First-principles data

Within PBEsol, yttrium orthoaluminate [R-3c] is found to have an energy of formation of -3.4 eV/atom. Experimentally, YAlO3 (perovskite, Pnma) has a formation enthalpy of -1813.4 kJ/mol (298 K).

TaWZr [Imma] was studied in PBE (remark: doubtful: it includes the strain energy of another functional's geometry), where its energy of formation equals 0.3 eV/atom.

A sheet of cadmium bromide (double layer, interlayer rotation 180°, Br over a subsurface Br site) was studied in HSEsol, where its calculated band gap equals 4.2 eV.

GeSiTiZr [Pm] was studied in PET-OMAD-S (machine-learned potential), where its energy of formation equals -0.9 eV/atom.

Within PBE, AgBiLi<sub>2</sub> [F-43m] is found to have a density of states within about 0.4 eV of the Fermi level of 0.099 states/eV per atom.

Within MACE-MPA-0 (machine-learned potential), CsRbCa2Y2Te6 [Amm2] (1 + 1 superlattice) is found to have a volume of 41 Å³/atom.

Within PBE+D3(BJ), a sheet of BiInSeTe<sub>2</sub> (2L, parallel, top-layer Te over bottom-layer In) is found to have a binding energy of the two layers of 0.397 J/m².

A sheet of CSSiSn (two monolayers stacked with a 180° twist, tin above tin) was studied in LDA (VWN) (remark: doubtful: the gap is so narrow that the bands may be crossed or inverted), where its calculated band gap equals 0.1 eV.

Within r²SCAN, Cd<sub>2</sub>PdZn [Pmm2] is found to have a volume of 17 Å³/atom.

Within GW (G₀W₀@PBE), hexagonal GaInO<sub>3</sub> is found to have a calculated band gap of 3.2 eV. In experiments on GaInO3 (β-Ga2O3 type, C2/m), the band gap is 3.3 eV (approximate).

2H-tungsten diselenide was studied in PBE+D3(BJ), where its mean electron mass equals 0.45 m_e.

Within r²SCAN, a sheet of ordered In<sub>0.5</sub>Ga<sub>0.5</sub>S is found to have a calculated smallest direct gap of 2.543 eV.

Li<sub>2</sub>NbO<sub>6</sub>Ta [R3] (2/2 superlattice) was studied in PET-MAD-S 1.6+D3(BJ) (machine-learned potential), where its volume equals 10 Å³/atom.

Within MS2, a sheet of ordered In<sub>0.5</sub>Ga<sub>0.5</sub>Te (bilayer, 180° twist, Te on top of In) (remark: doubtful) is found to have an ionization energy of 5.3 eV.

FeB-type HfSi [Pnma] was studied in r²SCAN, where its density of states within about 0.4 eV of the Fermi level equals 0.252 states/eV per atom.

Within PBE, S<sub>2</sub>Se<sub>2</sub>TaW [P-6m2] (2/2 superlattice) (remark: doubtful) is found to have a density of states within about 0.4 eV of the Fermi level of 0.380 states/eV per atom.

Within PBEsol, AlGaN<sub>4</sub>Sc<sub>2</sub> [Cm] (1/1 superlattice) is found to have a density of 4.975 g/cm³, a mean distance to the nearest neighbour of 2.106 Å, a lattice constant a of 10.13 Å, a lattice constant b of 3.056 Å, a lattice constant c of 5.302 Å and a β of the conventional cell of 99.18 °.

Within r2SCAN+rVV10+SOC, a sheet of tungsten disulfide (remark: doubtful: it includes the strain energy of another functional's geometry) is found to have an energy of formation of -0.9 eV/atom.

AlBrInP [Pm] (2/2 superlattice) was studied in revPBE+D3(BJ), where its volume equals 24 Å³/atom.

Within r²SCAN, C<sub>4</sub>Cs<sub>4</sub>PdPt [P-3m1] (2/2 superlattice) is found to have an energy of formation of -0.2 eV/atom.

A sheet of GaSe (two layers, turned 180°, Se over a hollow) was studied in r2SCAN+D3(BJ), where its lattice constant a equals 3.754 Å, its mean distance to the nearest neighbour equals 2.445 Å, its height between the outermost atoms equals 12.77 Å and its spacing of the two layers' centres equals 8.016 Å.

Within GW (G₀W₀@PBE), ordered Sn<sub>0.5</sub>Ge<sub>0.5</sub>C [P-4m2] is found to have a calculated band gap of 1.8 eV.

AlBSb2 [P-4m2] was studied in HSE06, where its calculated band gap equals 0.5 eV.

Within MACE-MPA-0 (machine-learned potential), Cl<sub>6</sub>LaY [P-6] is found to have an energy of formation of -2.5 eV/atom.

B<sub>4</sub>CoFeNi<sub>2</sub> [Pmm2] (2/2 superlattice) was studied in LDA, where its net moment equals 0.1 μB/atom.

A sheet of tantalum disulfide was studied in rSCAN, where its work function equals 6.1 eV.

As<sub>4</sub>Mo<sub>2</sub>NbTa [Pm] (1/1 superlattice) was studied in TPSS, where its density of states within about 0.4 eV of the Fermi level equals 0.553 states/eV per atom.

ordered Mg<sub>0.5</sub>Cd<sub>0.5</sub>O [P-4m2] was studied in WC, where its elastic Debye temperature equals 319.8 K.

Within vdW-DF, a sheet of MoSeTe (bilayer, 180° twist, Te on top of Mo) (remark: doubtful) is found to have an electron affinity of 5.4 eV.

Within AM05, Rb2SnCdI6 [P4/m] is found to have a mean electron mass of 0.49 m_e.

Pt [Fm-3m] was studied in LDA, where its volume equals 15 Å³/atom. When Pt (Fm-3m) is measured, the volume is 15.08 Å³/atom (diffraction).

BaMnO<sub>6</sub>SrW [F-43m] (1/1 superlattice) was studied in PBEsol, where its largest spin moment on one atom equals 4.224 μB.